Simulation summary

- trigonal Cu4 Na1 Se4 (space group P-3m1, No. 164): SCAN average DOS within approximately ±0.4 eV of the Fermi level 0.281 states/eV per atom
- tetragonal Cu4 S3 Tl1 (space group P4/mmm, No. 123), neutral S vacancy (V_{S}) (8-fold site), 32-atom supercell, elemental reference states: PET-OMat-S (machine-learned potential) formation energy E_f 1.51 eV
- orthorhombic Mo2 S8 Ti1 W1 (space group Imm2, No. 44), neutral S-on-Mo antisite (S_{Mo}), calculated in a cell of 24 atoms: rVV10 average DOS within approximately ±0.4 eV of the Fermi level 0.439 states/eV per atom
- hexagonal Pb3 Zr5 (space group P63/mcm, No. 193), neutral Pb-on-Zr antisite (Pb_{Zr}) (5-fold site), Pb-rich case, periodic cell with 32 atoms: HSE06 (remark: doubtful: it includes the strain energy of another functional's geometry) formation energy E_f 1.45 eV
- tetragonal Ba1 Mg2 Si2 Sr1 (space group P4mm, No. 99), neutral Ba vacancy (V_{Ba}), 24-atom supercell, elemental reference states: optPBE-vdW (remark: doubtful: it includes the strain energy of another functional's geometry) formation energy E_f 2.54 eV
- In6P4SbAs (space group C222): HSE06 m_e* 0.06 mₑ
- tetragonal Pd4 Ru1 Ti3(110) surface (space group P4/mmm, No. 123), 11.2 Å thick layer: HSE06 vacuum work function 4.36 eV
- monoclinic Ge3 Si1 Sn4 (space group Pm, No. 6), neutral Si-on-Ge antisite (Si_{Ge}) (next to 1 Si and 3 Sn), 32-atom supercell, elemental reference states: AM05 (remark: doubtful: it includes the strain energy of another functional's geometry) formation energy E_f 0.15 eV
- tetragonal Fe5 Ir1(101) surface (space group P4/mmm, No. 123), 10.7 Å thick layer: r2SCAN net spin moment 2.58 Bohr magnetons per atom
- Zr3Pd4Ge2Si2 (space group C2/m), neutral Pd-on-Ge antisite, 33-atom cell, from the pure elements: MACE-MPA-0 (machine-learned potential) formation energy E_f 0.63 eV
- MgZn4S4Te (space group R3m), Sb substituting for S (site 3 of 4), 1 in 16: r2SCAN (remark: doubtful) total spin moment m_s of the cell 0.111 Bohr magnetons, maximum atom-resolved spin moment 0.027 Bohr magnetons
- triclinic Ge3 S1 Se1 Sn1 Te2 (space group P1, No. 1): SG4 calculated band gap 0.00 eV
- MgLaNi4 (space group F-43m): SCAN average DOS within approximately ±0.4 eV of the Fermi level 0.808 states/eV per atom
- tetragonal Ga1 In1 N2 (space group P-4m2, No. 115), C substitutional on N (C_{N}) (next to 4 In), 1 of 16 replaced: HSE06 calculated max. energy gap near E_F 0.948 eV, calculated HOMO-LUMO energy gap ΔE_HL 0.000 eV; vs measured: In0.5Ga0.5N (alloy, wurtzite, P63mc): band gap 1.75 eV (film, 295 K, optical absorption)
- cubic Bi1 Pt1 Se1 (space group P213, No. 198), Pb substitutional on Bi (Pb_{Bi}), 1 of 8 replaced: PBEsol substitutional energy -0.05 eV
- rhombohedral Bi2 Mg1 Te4 (space group R-3m, No. 166): LDA m_e* 0.12 mₑ
- tetragonal Al2 W1 Zn1 (space group I4/mmm, No. 139), Ge substitutional on Al (Ge_{Al}), 1 of 18 replaced: MACE-MPA-0 (machine-learned potential) substitutional energy 0.48 eV
- monoclinic In1 S1 Sb1 (space group C2/m, No. 12), O substitutional on S (O_{S}), 1 of 12 replaced: HSE06+D3(BJ) calculated max. energy gap near E_F 1.364 eV, calculated HOMO-LUMO energy gap ΔE_HL 1.364 eV
- trigonal S6 Sn1 Ti1 Zr1 (space group P3m1, No. 156), neutral Sn self-interstitial (Sn_{i}), 36-atom supercell, elemental reference states: rVV10 (remark: doubtful) formation energy E_f 0.78 eV
- orthorhombic In1 Mn1 S3 Ti1 (space group Cmcm, No. 63), neutral In vacancy (V_{In}), 36-atom supercell, elemental reference states: r2SCAN (remark: not the ground state; doubtful: it includes the strain energy of another functional's geometry) formation energy E_f 0.01 eV
- trigonal Pt5 S4 Se6 (space group P-3m1, No. 164), neutral S vacancy (V_{S}) (site 2 of 2), calculated in a cell of 45 atoms: HSE03 calculated max. energy gap near E_F 0.292 eV, calculated HOMO-LUMO energy gap ΔE_HL 0.054 eV
- tetragonal Au1 Ga2 Rh1 Sr1(110) surface (space group P4/nmm, No. 129), 8.7 Å thick layer: r2SCAN surface energy 1.11 J/m2
- tetragonal Au1 La2 P4 Pd3 (space group P-4m2, No. 115), neutral P-on-Au antisite (P_{Au}), calculated in a cell of 40 atoms: vdW-DF2 average DOS within approximately ±0.4 eV of the Fermi level 0.367 states/eV per atom
- Sc3Pd2Zn3 (space group P-62m), neutral Sc vacancy, 24-atom cell, from the pure elements: r2SCAN formation energy E_f 2.54 eV
- BaCaZnBi2 (space group Cmc21), Sn substituting for Bi (8-fold site), 1 in 12: r2SCAN substitutional energy 0.90 eV
- tetragonal Cu8 Ti1(100) surface (space group I4/mmm, No. 139), 7.7 Å thick layer: PET-OMAD-S (machine-learned potential) surface energy 1.84 J/m2
- tetragonal Ni1 Pd3 (space group P4/mmm, No. 123), neutral Ni vacancy (V_{Ni}), Pd-rich case, periodic cell with 32 atoms: r2SCAN formation energy E_f 0.97 eV
- Au2Ag3 (space group C2/m), neutral Ag vacancy (site 2 of 2), 30-atom cell, Ag-rich: PBEsol formation energy E_f 0.96 eV
- orthorhombic Bi2 In5 Te1 (space group Fmm2, No. 42), neutral Te vacancy (V_{Te}), 32-atom supercell, elemental reference states: r2SCAN formation energy E_f 1.67 eV
- Fe13InGa2 (space group Amm2): PET-OMat-S (machine-learned potential) transverse wave speed c_T in a polycrystalline solid 2.490 km s⁻¹, θ_D from the mean sound velocity 358.1 K
- monoclinic Al3 Ga1 P2 Sb2 (space group Cm, No. 8): r2SCAN E_form -0.42 eV atom⁻¹
- tetragonal Ga1 Ir4 La2 Si3 (space group P-4m2, No. 115), neutral Ir vacancy (V_{Ir}) (site 2 of 3), calculated in a cell of 30 atoms: BLYP average DOS within approximately ±0.4 eV of the Fermi level 0.580 states/eV per atom